N₈PbSi₅ (R-3m), +1.5% biaxial strain in the (0001) plane, other dimensions held by SevenNet-l3i5 (machine-learned potential) => energy difference ΔE with respect to the unstrained lattice 8.216 meV atom⁻¹, mean in-plane normal stress in the tension-positive convention 8.747 GPa
LuCu2Li (Fm-3m), on the lattice of LuCu2In by PBEsol => average nearest-neighbor distance ⟨dNN⟩ 2.791 Å, average distance from the Li site to its 8 nearest neighbors 2.791 Å
CoO₂Zn (P3m1), +2.4% biaxial strain in the (0001) plane, other dimensions held by PBEsol => average nearest-neighbor distance ⟨dNN⟩ 1.978 Å, d_min(Co–first shell) 1.949 Å, maximum first-shell bond length around cobalt 1.992 Å
Hf₂Se₆Zr (P-3m1), +2.4% biaxial strain in the (0001) plane by PBE+D3(BJ) => unit-cell parameter a 3.812 Å, cell parameter along the c axis 18.01 Å, density 6.755 g/cm^3, average nearest-neighbor distance ⟨dNN⟩ 2.691 Å, d_min(Hf–first shell) 2.687 Å, maximum first-shell bond length around hafnium 2.687 Å
AlGaIn₂Sb₄ (Pmm2) by SevenNet-l3i5 (machine-learned potential) => minimum optical phonon frequency ω_min at the Γ point (imaginary modes negative) 36.39 cm^-1
germanium(IV) oxide (GeO₂) (C222₁), +1% biaxial strain in the (001) plane by PBEsol => volume 16.6 Å³/atom [observed: unstrained GeO2 (P42/mnm): volume = 9.21 Å³/atom (diffraction)]
SrCaPI (Pmm2) by GW (G0W0 from PBEsol) => theoretical smallest valence-to-conduction band gap at the same k-point 2.102 eV
AlGaIn₂S₆ (P-6m2) by PBEsol => density 4.174 g/cm^3, average nearest-neighbor distance ⟨dNN⟩ 2.429 Å, unit-cell parameter a 3.948 Å, cell parameter along the c axis 15.29 Å, mean radius of the first coordination shell around the sulfur site 2.465 Å
Ge₄NbTi (F222), at 20 GPa by PBE => DOS within ~0.2 eV of EF 0.283 states/eV per atom
stannite-type Cu₂GeTe₄Zn, +2.4% biaxial strain in the (001) plane, other dimensions held by optB88-vdW (remark: doubtful) => DOS within ~0.2 eV of EF 0.097 states/eV per atom
In2Al2As3Sb (Pm) by PBEsol (remark: without LO-TO splitting) => top zone-centre optical mode 349 cm^-1
tetragonal zirconium(IV) oxide, -1.5% biaxial strain in the (001) plane by RPBE => theoretical smallest valence-to-conduction band gap at the same k-point 4.210 eV [observed: ZrO2 (tetragonal, P42/nmc): smallest direct gap = 5.87 eV (film, nanostructure, 5 nm layers in Al2O3 nanolaminate, Al2O3 absorption subtracted, optical transmission and reflection)]
C₂CrMo (Pmm2) by SevenNet-l3i5 (machine-learned potential) => VRH shear modulus G 169.5 GPa, Hill Young's modulus EH 445.6 GPa, isotropic Poisson ratio (VRH) 0.315, vL (polycrystal) 9.125 km/s, polycrystalline transverse sound velocity 4.744 km/s, Debye temperature from elastic constants 746.8 K
AlN₄ScY₂ (R3m) by PBEsol => volume 12.0 Å³/atom
Ag4CuPdIn2 (Pmm2) by SevenNet-0 (machine-learned potential) => minimum optical phonon frequency ω_min at the Γ point (imaginary modes negative) 43.35 cm^-1
Mg₃S₂Se₃TeZn₃ (P31m) by PET-OMat-S (machine-learned potential) (remark: without LO-TO splitting) => top zone-centre optical mode 350 cm^-1